Simulation summary

DFT-HSE06 run on Sn2PtS6, isolated sheet finished: a-axis length = 3.617 Å, b lattice parameter = 18.70 Å, thickness t measured between outermost atomic centres = 2.950 Å
rVV10 run on monoclinic SnGeSb4Te8 (No. 6) finished: a-axis length = 7.604 Å, b lattice parameter = 4.393 Å, c-axis length = 14.31 Å, calculated density = 5.996 g cm⁻³, average nearest-neighbor distance ⟨dNN⟩ = 3.034 Å, lattice parameter β (conventional cell) = 100.2 °
rVV10 run on monoclinic ordered In2S1.5Se1.5 (No. 6) finished: a-axis length = 9.871 Å, b lattice parameter = 3.967 Å, c-axis length = 13.65 Å
DFT-HSE06 run on monoclinic sodium tellurate(IV) (No. 14), S substitutional on O (site 3 of 3), 1 in 24 finished: a-axis length = 5.009 Å, b lattice parameter = 10.44 Å, c-axis length = 6.988 Å, ⟨dNN⟩ at the dopant site = 2.337 Å, change in cell volume per atom = 3.799 %
rVV10 run on BiNO4 (Aem2) finished: a-axis length = 9.609 Å, b lattice parameter = 5.809 Å, c-axis length = 5.856 Å
HSE06+D3 run on SiSe2 (Ibam) finished: a-axis length = 5.891 Å, b lattice parameter = 10.43 Å, c-axis length = 5.852 Å; vs lab value: a = 5.998, b = 9.669, c = 5.851 Å (diffraction, on the paper's own axes)
DFT-r2SCAN run on cubic TiRhCu4 (No. 216), Nb substitutional on Ti, 1 in 4 finished: a-axis length = 6.700 Å, average nearest-neighbor distance at the 16-coordinate dopant site = 2.810 Å, change in cell volume per atom = 0.325 %
DFT-HSE06 run on anti-bixbyite trimagnesium dinitride, Ni substitutional on Mg, 1 in 24 finished: a-axis length = 9.900 Å, average nearest-neighbor distance at the 4-coordinate dopant site = 2.124 Å, change in cell volume per atom = -0.568 %